First-principles data

ordered Hg0.5Cd0.5O (C2/m) by r²SCAN+rVV10 → volume 15.0 Å^3/atom [observed: volume = 15.04 Å³/atom (diffraction)]
orthorhombic FeTe2 by r²SCAN+rVV10 → volume 20.9 Å^3/atom [observed: volume = 21.44 Å³/atom (diffraction)]